We ran GFN1-xTB (tight binding) on nevskite (BiSe) (+1.5% (0001) biaxial strain, out-of-plane dimension fixed) and found that its energy difference ΔE with respect to the unstrained lattice is 4.962 meV atom⁻¹ and its mean in-plane stress (negative in compression) is 1.880 GPa.

When GaAlN₂ [P3m1] (uniaxial strain ∥ [11̄00]: +1.2%) is calculated with PBE, the calculated bandgap is 2.53 eV.

When Ca4Bi2O [I4/mmm] (-1.5% uniaxial strain along [001]) is calculated with PBE+D3(BJ), the energy difference ΔE with respect to the unstrained lattice is 1.516 meV atom⁻¹ and the uniaxial stress (tension positive) is -1.257 GPa.

We ran PBE on Zr₃V₂GaSn₃ [P6₃/mcm] and found that its cell parameter a is 8.474 Å and its c lattice constant is 5.646 Å.

When Na2TaNbO6 [R3] (+3% biaxial strain in the (0001) plane) is calculated with SevenNet-0+D3(BJ) (machine-learned potential), the volume is 12.5 A^3/atom.

In the lab, InGaP2 (partially ordered, R3m) shows an electron mass of 0.08 m_e (film, from linear shift of interface free-electron to acceptor line in GaAs/InGaP2 heterostructure, magneto-photoluminescence). When CuPt-ordered InGaP2 [R3m] is calculated with PBE, the CBM effective mass is 0.06 m_e.

In the lab, RbNiF3 (P63/mmc) shows a net moment of 0.151 μB/atom (at 4.2 K, from the saturation magnetisation, on a single crystal). When RbNiF₃ [Pm3̄m] is calculated with PBEsol, the magnetization M is 0.00 μ_B/atom.

We ran PBEsol on PtCu₄Al₂ [R3m] (uniaxial strain ∥ [0001]: -0.8%) and found that its average Poisson strain is 0.239 %.

When MoSn₂ [P6₂22] (+1.6% (0001) biaxial strain, out-of-plane dimension fixed) is calculated with PBEsol, the lowest zone-centre optic mode frequency (negative when imaginary) is 81.48 cm^-1.

When Ge2As2Te5 [P-3m1] (+1.2% biaxial strain in the (0001) plane) is calculated with LDA (remark: without LO-TO splitting), the ω_max(Γ) is 190 cm^-1.

We ran PBE on TaNbAsP [Cm] and found that its formation energy is -0.79 eV atom⁻¹.

When HfTa2Nb4N7 [Cm] (-0.5% biaxial strain in the (001) plane) is calculated with PET-MAD-S 1.6 (machine-learned potential), the volume is 10.9 A^3/atom.

When GeSiO4 [P21] (+1.5% uniaxial strain along [100]) is calculated with PBEsol, the maximum distance from O to its first-shell neighbors is 1.755 Å and the average Poisson strain is -0.043 %.

We ran GLLB-SC on Ge₂N₂O [Cmc2₁] (uniaxial ε_[001] = -1.5%, ε⊥ = 0) and found that its calculated bandgap is 4.89 eV.

When GaAl₃As₄ [P3̄m1] is calculated with GFN1-xTB (tight binding) (remark: doubtful: it relaxed to a cell whose proportions differ from the given one's by over 8%), the volume is 17.5 A^3/atom.

When RuNiSnSi [Pmn2₁] ((100)-plane biaxial strain: +2.4%) is calculated with PBEsol, the calculated bandgap is 0.00 eV.

We ran HSE06 on a sheet of Hf4S3Te3Se2 (+2% biaxial strain in its plane) and found that its calculated bandgap is 0.55 eV.

We ran PBE+D4 on AgCuCl2 [P3m1] (at 6 GPa) (remark: without LO-TO splitting) and found that its ω_max(Γ) is 339 cm^-1.

We ran LDA on Ti₂PtCu [P4/mmm] (remark: doubtful: it includes the strain energy of another functional's geometry) and found that its formation energy is -0.43 eV atom⁻¹.

When Fe₅Co₃Pt₂ [P4/mmm] ((001)-plane biaxial strain: -1%) is calculated with PW91, the mean density of states in a window of roughly ±0.2 eV centred on EF is 0.693 states/eV per atom, the spin polarization P close to the Fermi level is -55.18 % and the largest atomic spin magnetic moment is 3.021 Bohr magnetons.

When a sheet of Zn2PBr (+1.5% uniaxial strain along a shortest lattice vector, other dimensions held) is calculated with HSE06@PBE, the calculated bandgap is 1.20 eV.

We ran PBE on Ti₃Se₂O₄ [C2] and found that its mean distance between the Ti site and its first-shell neighbors is 1.811 Å.

When Ti₂CGe MAX phase [P6₃/mmc] is calculated with LAK (remark: doubtful), the density of states at the Fermi level is 0.363 states/eV per atom.

When BaSrTi₂O₆ [Amm2] (uniaxial strain ∥ [001]: -0.75%) is calculated with PBE, the energy difference ΔE with respect to the unstrained lattice is 0.168 meV atom⁻¹ and the uniaxial stress (tension positive) is -0.397 GPa.

When CuVOTe [P4/nmm] ((001)-plane biaxial strain: -1%) is calculated with PBEsol, the mean density of states in a window of roughly ±0.2 eV centred on EF is 0.472 states/eV per atom, the spin polarization P close to the Fermi level is 74.16 %, the largest atomic spin magnetic moment is 1.973 Bohr magnetons, the energy difference ΔE with respect to the unstrained lattice is 1.878 meV atom⁻¹ and the mean in-plane stress (negative in compression) is -2.012 GPa.

When CoPdNi₂Ge₄ [Pm] (uniaxial ε_[100] = +1.5%, ε⊥ = 0) is calculated with PBEsol, the mean nearest-neighbor separation is 2.357 Å, the minimum distance from Pd to its nearest neighbors is 2.419 Å and the maximum distance from Pd to its first-shell neighbors is 2.901 Å.

As measured, unstrained RbCl (cubic, Fm-3m) has a density of 2.8 g/cm³ (given as specific gravity). We ran PBEsol on B1 RbCl ((001)-plane biaxial strain: -1.5%) and found that its calculated density is 2.942 g/cc, its mean nearest-neighbor separation is 3.223 Å, its minimum distance from Rb to its nearest neighbors is 3.223 Å, its maximum distance from Rb to its first-shell neighbors is 3.286 Å and its ε⊥ (normal to the (001) plane) is 0.416 %.

We ran GW (G0W0 from PBE) on tetragonal PbTiO₃ (+1.6% (001) biaxial strain, out-of-plane dimension fixed) and found that its calculated Eg (direct) is 3.765 eV.

When Co₃Ni [Pm3̄m] is calculated with r²SCAN (remark: doubtful: it includes the strain energy of another functional's geometry), the E − E(P2/m) is -9.91 meV atom⁻¹.

We ran EAM (force field) on Co₂PdNi₄ [R3̄m] ((0001)-plane biaxial strain: +1.2%) and found that its energy difference ΔE with respect to the unstrained lattice is 3.330 meV atom⁻¹ and its mean in-plane stress (negative in compression) is 3.648 GPa.

When Hf₄Al₂CO [P3̄m1] is calculated with MACE-MPA-0 (machine-learned potential), the volume is 16.1 A^3/atom.

When YAlSi [Cmcm] is calculated with PBEsol, the mean density of states in a window of roughly ±0.2 eV centred on EF is 0.281 states/eV per atom.